First-principles data

bcc Fe by PBE => density of states within about 0.4 eV of the Fermi level 0.933 states/eV per atom, spin polarisation near the Fermi level 31.78 %, largest spin moment on one atom 2.181 μB [measured: ordered moment 2.18 μB (for Fe, net of 3d and 4s parts, neutron diffraction)]
MgCd2Hg2S2Te3 (space group Cm) by HSE03 (remark: doubtful: it includes the strain energy of another functional's geometry) => energy of mixing from Cd3Hg2S2Te3 and Mg3Hg2S2Te3 in the Cm structure -21.95 meV/atom
PdFe (space group R-3m), (10-10) facet, d_slab = 5.4 Å by PBEsol => density of states within about 0.2 eV of the Fermi level 0.920 states/eV per atom, spin polarisation near the Fermi level -61.92 %, largest spin moment on one atom 2.992 μB
Zn2MnMg3O6 (space group P3m1), neutral magnesium-on-zinc antisite defect (site 2 of 2), 36-site supercell, all Δμ = 0 relative to the elemental phases by PBEsol (remark: not the ground state) => defect formation energy -2.4 eV
RuNiAgAl2 (space group I4mm), (110) surface, 4.2 Å film by PBEsol => work function 4.7 eV
Al2GaP3 (space group Imm2), (010) facet, d_slab = 5.8 Å by HSE06@PBE => electron affinity 4.8 eV
SnCuNi2 (space group Ama2) by PET-OMat-S (machine-learned potential) => volume 13 Å³ per atom [measured: SnCuNi2 (Fm-3m): volume 13.05 Å³/atom (diffraction)]
hexagonal-diamond Ge (space group P6_3/mmc) by PBEsol => volume 23 Å³ per atom [measured: Ge (Fd-3m): volume 22.64 Å³/atom (298 K, diffraction)]
3C-SiC (space group F-43m), (110) surface, 4.6 Å film, hydrogen-capped by HSE06@PBE => theoretical band gap 3.7 eV [measured: bulk SiC (β (cubic, 3C), F-43m): band gap 2.3 eV]
MoN (space group I4/mmm) by PET-MAD-S 1.6 (machine-learned potential) => energy of formation -0.3 eV per atom [measured: MoN (phase not stated): formation enthalpy -70 kJ/mol]
rock salt MgSe, (110) facet, d_slab = 7.8 Å by PBE => ionization potential 5.1 eV
ordered Ge0.5Sn0.25Si0.25O2 (space group P1) by SevenNet-0 (machine-learned potential) => bulk modulus 24 GPa
WTa3O8 (space group C2/m) by r2SCAN => volume 12 Å³ per atom
ordered AlP0.25As0.75 (space group Cm), (010) facet, d_slab = 4.0 Å by MACE-MPA-0 (machine-learned potential) => surface energy 0.6 J/m²
ordered GeS0.5Se0.5 (space group Pmn2_1) by rev-vdW-DF2 => energy of formation -0.3 eV per atom
HfSiO4 (space group I4_1/amd) by r2SCAN (remark: doubtful) => density 6.947 g/cm³ [measured: density 6.97 g/cm³ (hafnon (zircon type))]